First-principles data

* MnP-type NiSi, +1.5% (001) biaxial strain: DFT (PBEsol) volume 12 Å³ per atom; vs experimental value: unstrained NiSi (Pnma): volume = 12.09 Å³/atom (diffraction)
* Al2Se5 (space group No. 87), ε_biax = +1% in the (001) plane, all other strains zero: r2SCAN meta-GGA static dielectric constant 24
* YAgS2 (space group No. 113): HSE06 hybrid DFT lattice constant a 6.546 Å, lattice constant c 4.093 Å, density 4.940 g/cm³, mean distance to the nearest neighbour 2.635 Å, mean distance from Y to its 6 nearest neighbours 2.767 Å
* AuAs (space group No. 74): DFT (PBEsol) (remark: without LO-TO splitting) highest zone-center phonon 250 cm⁻¹
* ordered Mg0.2Hg0.8Se0.6Te0.4 (space group No. 160): r2SCAN meta-GGA (remark: without LO-TO splitting) highest zone-center phonon 243 cm⁻¹
* BaMgPd2Zn2 (space group P-3m1), +0.5% biaxial strain in the (11-20) plane: r2SCAN meta-GGA lowest optical phonon at the zone centre (negative if imaginary) 58.63 cm⁻¹
* BAl3SbAs3 (space group No. 156): r2SCAN meta-GGA (remark: without LO-TO splitting) highest zone-center phonon 590 cm⁻¹
* Ba3La4O9 (space group R32): r²SCAN+D3(BJ) lowest optical phonon at the zone centre (negative if imaginary) -31.54 cm⁻¹, mean electronic relative permittivity 3.982, long-wavelength refractive index (mean over directions) 1.996, birefringence (extraordinary less ordinary index) -0.015
* scheelite-type SrMoO4 (space group I41/a), +0.75% biaxial strain in the (001) plane: r2SCAN meta-GGA lowest optical phonon at the zone centre (negative if imaginary) 98.90 cm⁻¹, mean electronic relative permittivity 3.441, long-wavelength refractive index (mean over directions) 1.855, birefringence (extraordinary less ordinary index) 0.000; vs experimental value: unstrained SrMoO4 (scheelite, I41/a): refractive index = 1.94 (single crystal)
* ordered Mg0.4Cd0.4Hg0.2Se0.2Te0.8 (space group No. 8), -1% (010) biaxial strain: PET-MAD-S 1.6+D3(BJ) (machine-learned potential) energy relative to the unstrained cell 1.216 meV/atom, mean in-plane stress, positive in tension -0.601 GPa
* VMoP2 (space group No. 26), periodic 2/2 multilayer: HSE06 hybrid DFT density of states within about 0.4 eV of the Fermi level 0.417 states/eV per atom
* CaLuS2 (space group No. 123), fixed CaLaS2 cell: HSE06 hybrid DFT computed band gap 0.0 eV
* CoPt3 (space group Pm-3m), -1.5% biaxial strain in the (001) plane: PET-OMat-S (machine-learned potential) (remark: without LO-TO splitting) highest zone-center phonon 198 cm⁻¹
* MgPb4Se3S2 (space group No. 71): DFT (PBEsol) mean distance from Se to its 6 nearest neighbours 2.991 Å
* HfTaZrSi6 (space group No. 3): r²SCAN+D3(BJ) density of states within about 0.2 eV of the Fermi level 0.247 states/eV per atom
* ordered NbTe0.5Se1.5 (space group No. 156): vdW-DF-C09 density of states within about 0.2 eV of the Fermi level 0.976 states/eV per atom